{"formula": "TiSi", "sg": "Cmmm", "xc": "PBEsol", "ΔE_f [eV/atom]": -0.62, "lab value": "TiSi (Pnma): formation enthalpy -143 kJ/mol, or -0.741 eV/atom (mass spectrometry)"}
{"formula": "NdFe4B4", "sg": "P42/n", "xc": "PBE", "average volume per atom [Å³ per atom]": 10.5}
{"formula": "ordered W0.5Mo0.5SeTe", "sg": "P3m1", "case": "[1-100] axis strained uniaxially by -1.6%", "xc": "BLYP", "calculated E_g^dir [eV]": 1.224}
{"formula": "MgCl2", "case": "free-standing 2D crystal", "xc": "r²SCAN", "electron affinity (EA) [eV]": 1.62}
{"formula": "Ag5PS4Cl2", "sg": "Amm2", "case": "(010) biaxial strain, ε = +1.6%", "xc": "PET-OMat-S (machine-learned potential)", "average volume per atom [Å³ per atom]": 22.5, "lab value": "unstrained Ag5PS4Cl2 (Amm2): volume 21.53 Å³/atom (diffraction)"}
{"formula": "Y2PCl3", "sg": "P4/mmm", "xc": "PBEsol", "density of states N(E) averaged over approximately E_F ± 0.2 eV [states/eV per atom]": 0.237}
{"formula": "MnFe2Ni9", "sg": "Cmmm", "case": "at 3 GPa", "xc": "PBEsol", "maximum first-shell Mn–neighbour separation r_max [Å]": 2.483, "relative volume change [%]": -1.331}
{"formula": "ordered MoS0.25Se1.75", "sg": "P3m1", "case": "(0001) biaxial strain, ε = -1.5%", "xc": "GFN1-xTB (tight binding)", "remark": "doubtful: it relaxed to a cell whose proportions differ from the given one's by over 8%", "hole eff. mass (directional harmonic avg.) [m_e]": 1.514, "ΔE vs. the undeformed cell [meV/atom]": 4.492, "mean in-plane normal stress in the tension-positive convention [GPa]": -2.476}
{"formula": "ordered CdS0.8Se0.2", "sg": "Cm", "case": "under biaxial strain of +3% in the (010) plane, other dimensions fixed", "xc": "PBEsol", "conduction-band effective mass [m_e]": 0.09}
{"formula": "Ga3NPAs", "sg": "Cm", "case": "(001) biaxial strain, ε = -1%", "xc": "LAK", "calculated electronic band gap [eV]": 0.40}
{"formula": "ordered Hg0.5Zn0.5S0.5Se0.5", "sg": "P3m1", "xc": "CHGNet 0.3.0+D3(BJ) (machine-learned potential)", "C11 [GPa]": 74.58, "C12 [GPa]": 53.15, "C13 [GPa]": 55.65, "C33 [GPa]": 82.96, "C44 [GPa]": 0.42}
{"formula": "VAlCSi", "sg": "R3m", "xc": "PET-OMat-S (machine-learned potential)", "remark": "without LO-TO splitting", "ω_max(Γ) [cm⁻¹]": 657}
{"formula": "CsH2PO4", "sg": "P21/m", "case": "[001] axis strained uniaxially by -4.5%", "xc": "PBEsol", "ΔE vs. the undeformed cell [meV/atom]": 3.046, "uniaxial stress (tension positive) [GPa]": -1.658}
{"formula": "Ru2CSi", "sg": "P21", "xc": "MACE-MPA-0 (machine-learned potential)", "remark": "without LO-TO splitting", "ω_max(Γ) [cm⁻¹]": 515}
{"formula": "MnZnOS", "sg": "P3m1", "case": "[0001] axis strained uniaxially by -2.25%", "xc": "PBE", "average volume per atom [Å³ per atom]": 16.6}
{"formula": "InSe", "case": "free-standing 2D crystal", "xc": "PBEsol", "calculated electronic band gap [eV]": 1.72}
{"formula": "NiZn", "sg": "P-6m2", "xc": "PBE", "remark": "doubtful: it includes the strain energy of another functional's geometry", "ΔE_f [eV/atom]": -0.11}
{"formula": "perovskite KTaO3", "case": "(111) biaxial strain, ε = +0.8%", "xc": "r²SCAN", "calculated E_g^dir [eV]": 3.146, "lab value": "unstrained KTaO3 (Pm-3m): smallest direct gap 4.15 eV (295 K, spectroscopic ellipsometry)"}
{"formula": "Ga4As3P", "sg": "P-43m", "xc": "PET-OMat-S+D3(BJ) (machine-learned potential)", "remark": "without LO-TO splitting", "ω_max(Γ) [cm⁻¹]": 336}
{"formula": "YNbO4", "sg": "I-4m2", "xc": "r²SCAN", "remark": "doubtful", "conduction-band effective mass [m_e]": 0.51}
{"formula": "Sn2CdSeTe2", "sg": "P3m1", "case": "at the lattice parameters of Sn2GeSeTe2", "xc": "PBEsol", "mean nearest-neighbour (NN) spacing [Å]": 2.988, "mean distance d_avg of the 6 nearest atoms from the Cd site [Å]": 2.940}
{"formula": "TaVS5", "sg": "Pm", "xc": "PBEsol", "mean radius of the first coordination shell around the sulfur site [Å]": 2.380}
{"formula": "Zr3Si2", "sg": "P4/mbm", "xc": "LDA", "ΔE_f [eV/atom]": -0.96, "lab value": "formation enthalpy -92 kcal/mol (tetragonal)"}
{"formula": "EuPd2As2", "sg": "P4/mmm", "xc": "PBE", "remark": "doubtful", "density of states N(E) averaged over approximately E_F ± 0.2 eV [states/eV per atom]": 0.873, "spin polarization near E_F [%]": 53.89}
{"formula": "TaV3O8", "sg": "Cmmm", "xc": "rev-vdW-DF2+U", "net magnetization [μB/atom]": 0.33}
{"formula": "NbS2", "sg": "P-3m1", "xc": "PBE+D3(BJ)", "bulk modulus [GPa]": 53, "lab value": "NbS2 (phase not stated): bulk modulus 57 GPa"}
{"formula": "Mn3Fe3Ge2", "sg": "P-6m2", "case": "[0001] axis strained uniaxially by -3%", "xc": "PBEsol", "average volume per atom [Å³ per atom]": 11.3}
{"formula": "ScCu3Se3", "sg": "R-3", "case": "+3% biaxial strain in the (0001) plane", "xc": "r²SCAN", "cell length a [Å]": 7.022, "length of lattice vector c [Å]": 18.96, "volumetric mass density [g/cm³]": 5.813, "mean nearest-neighbour (NN) spacing [Å]": 2.467, "shortest bond length from Sc to its first coordination sphere [Å]": 2.756, "maximum first-shell Sc–neighbour separation r_max [Å]": 2.774, "lab value": "unstrained ScCu3Se3 (trigonal, P-3): density 6.5 g/cm³ (X-ray)"}
{"formula": "Mn2InB2", "sg": "Cmmm", "case": "+3.6% [001]/[100] shear strain", "xc": "PET-OMat-S (machine-learned potential)", "ΔE vs. the undeformed cell [meV/atom]": 4.778, "stress in shear [GPa]": 4.009}
{"formula": "ordered Sc0.5In0.5N", "sg": "P4/nmm", "xc": "PBE", "remark": "doubtful", "static dielectric constant κ": 53.7}
{"formula": "NbTi3O8", "sg": "P63mc", "xc": "rev-vdW-DF2", "remark": "doubtful: it includes the strain energy of another functional's geometry", "ΔE_f [eV/atom]": -3.00}
{"formula": "CaF2-type CoSi2", "case": "(001) biaxial strain, ε = +1.5%", "xc": "PET-OMAD-S (machine-learned potential)", "average volume per atom [Å³ per atom]": 12.7, "lab value": "unstrained CoSi2 (Fm-3m): volume 12.87 Å³/atom (diffraction)"}